NdTm3S6 (P21/m), (10-3) surface / r²SCAN / surface energy γ: 0.80 J/m2
Zr2PdN3 (P2_1/m), (10-1) face / r²SCAN / surface energy γ: 1.22 J/m2
Zr2Cu3KO6 (C2/m) / HSEsol / calculated E_g (direct): 3.59 eV / calculated band gap with SOC: 3.55 eV / D_calc: 4.88 g/cc / formation energy with respect to competing phases: 48 meV/atom
AlGaO3 (R32) / HSE / calculated electronic band gap: 6.06 eV [measured: AlGaO3 (alloy, R-3c): band gap = 6.45 eV (film, XPS energy-loss onset)]
Sr3O4H2 (R-3m) / r2SCAN+rVV10 / net magnetic moment μ: 0.00 Bohr magnetons per atom
TaZn2Cu3O6 (C2/m) / HSEsol / ΔE_f: -1.56 eV atom⁻¹
RuZn2Cl6 (C2/m) / HSE / calculated electronic band gap: 3.64 eV
Nb3Hf5Sc2C10 (R-3m) / r²SCAN / B_0: 247 GPa
PbPd4 (R-3m), (10-11) face / r²SCAN / surface energy γ: 1.21 J/m2
CaLa2Cu6 (P6/mmm) / r²SCAN / volume: 20.3 A^3/atom
AlPdF7 (P2_1/c) / HSE / calculated E_g (direct): 2.62 eV
La3Cu3Sb4 (I-43d) / r²SCAN / D_calc: 7.51 g/cc / formation energy with respect to competing phases: -6 meV/atom / atomization energy per atom: 4.31 eV atom⁻¹
PbV2O6 (C2/c) / r²SCAN / D_calc: 4.97 g/cc / formation energy with respect to competing phases: 17 meV/atom / atomization energy per atom: 5.53 eV atom⁻¹ [measured: PbV2O6 (Pnma): density = 5.88 g/cm³]
Cr3Al2N6 (P6_322) / r²SCAN / B_0: 257 GPa
ZnSiAs2 (P-4m2) / r²SCAN / D_calc: 4.71 g/cc / formation energy with respect to competing phases: 45 meV/atom / atomization energy per atom: 3.20 eV atom⁻¹ [measured: ZnSiAs2 (chalcopyrite, I-42d): density = 4.7 g/cm³]
AlNdO3 (I4/mcm) / HSE (remark: 4f levels left out) / calculated electronic band gap: 4.72 eV